DFT results

Within SevenNet-l3i5+D3(BJ) (machine-learned potential), β-tetrathiafulvalene (C₆H₄S₄) (at 3 gigapascals) (remark: doubtful: it relaxed to a cell whose proportions differ from the given one's by over 8%) is found to have an average volume per atom of 11.8 A^3/atom. Measurements on C6H4S4 (P-1) at ambient pressure find a volume of 14.46 Å³/atom (100 K, diffraction).
Within PBEsol, Sn₃Si₃P₈ (Pm) is found to have an average volume per atom of 22.9 A^3/atom.
Within rev-vdW-DF2, SbBiTe₃ (C2/m) is found to have an average volume per atom of 33.9 A^3/atom.
Within PBEsol, CaLaRh₄Ge₄ (P4/mmm) is found to have an average volume per atom of 17.9 A^3/atom.